Calculated properties

Calculations on Ba2 Bi1 In1 Te5 (#36) with HSE yield a computed smallest direct gap of 1.49 eV.
With r²SCAN, we obtain for Cr1 P1 Sc1 (#62) (no spin) a formation energy per atom of -0.90 eV per atom.
Calculations on KCaI$_3$ (potassium calcium triiodide) (#63) with r2SCAN+rVV10 yield a net magnetization of 0.00 μB per atom.
With HSE, we obtain for α-YSF (P4/nmm) a mean atomic volume of 16.1 Å3/atom. In the lab, YSF (P63/mmc) shows a volume of 19.75 Å³/atom (diffraction).
Calculations on C2 Si2 Y3 (#74) (no spin) with GGA-PBE yield a crystallographic density D$_x$ of 4.46 g cm⁻³, a cohesive energy (E$_{coh}$) of 5.96 eV per atom and a total density of states (TDOS) at E$_F$ of 0.39 per eV per atom.
Calculations on B4 S1 Sn1 Ti4 (#160) with r²SCAN yield a mean atomic volume of 11.9 Å3/atom.
Calculations on TlSnTe2 (I-42m) with r²SCAN yield a formation energy per atom of -0.28 eV per atom.
With r²SCAN, we obtain for Mn1 Ni4 Zr1 (#216) a mean atomic volume of 12.8 Å3/atom.
Calculations on half-Heusler LiAlSi with GGA-PBE yield a mean atomic volume of 17.4 Å3/atom. Measurements on it find a volume of 17.38 Å³/atom (diffraction).
Calculations on N3 P1 Ti1 (#15) with r2SCAN+rVV10 yield a net magnetization of 0.00 μB per atom.
Calculations on Cu1 F6 Ni1 Rb1 (#74) with r²SCAN yield a computed E$_g$ of 0.00 eV.
With r²SCAN, we obtain for Be1 N4 Si2 Sr1 (#146) a crystallographic density D$_x$ of 3.62 g cm⁻³ and a cohesive energy (E$_{coh}$) of 5.66 eV per atom.
Calculations on ZnS (zinc monosulfide) (#166) with r2SCAN+rVV10 yield a formation energy per atom of -0.81 eV per atom. When ZnS (sphalerite, F-43m) is measured, the formation enthalpy is -205.98 kJ/mol (298.15 K).
Calculations on RbClO$_4$ (rubidium perchlorate) (#141) with r²SCAN yield a mean atomic volume of 16.4 Å3/atom. When RbClO4 (Pnma) is measured, the volume is 16.82 Å³/atom (diffraction).
Calculations on Co1 Mg1 O3 (#2) with r2SCAN+U yield a formation energy per atom of -1.76 eV per atom.
Calculations on Li2Gd3Mg13Ru2 (Pmmm) with r²SCAN yield a mean atomic volume of 21.9 Å3/atom.